Calculations on CoCd3O4 (Pmmm, No. 47) with DFT-HSE06 yield a net magnetic moment μ of 0.00 Bohr magnetons per atom. With PBEsol+SOC, we obtain for Fe2NiGa (F-43m) (on the lattice of Fe2NiSi) a net magnetic moment μ of 1.18 Bohr magnetons per atom. Experimentally, unstrained Fe2NiGa (inverse Heusler, Hg2CuTi type, F-43m) has a saturation moment per atom of 1.222 μB (SQUID magnetometry). With rev-vdW-DF2, we obtain for Fe5Pt (Cmmm, No. 65) a net magnetic moment μ of 2.30 Bohr magnetons per atom. With DFT (LDA), we obtain for CoPdNi4 (Cmmm, No. 65) a net magnetic moment μ of 0.77 Bohr magnetons per atom.